Computed values

## CdHg2ZnTe4 (space group I-4), +0.8% biaxial strain in the (001) plane
HSE06 hybrid DFT results
calculated band gap: 0.76 eV

## In2GaTe2S (space group P4mm), at 4 GPa
HSE06+D3(BJ) results
calculated band gap: 0.00 eV

## Ga2TeSe (space group P-6m2)
PBE0 results
calculated band gap: 1.65 eV
observed: GaTe0.5Se0.5 (alloy, monoclinic, C2/m): band gap = 1.8 eV (nanostructure, photoluminescence)

## B4BiAsSb2 (space group Amm2), +1.6% biaxial strain in the (001) plane, other dimensions held
LAK results
calculated band gap: 0.77 eV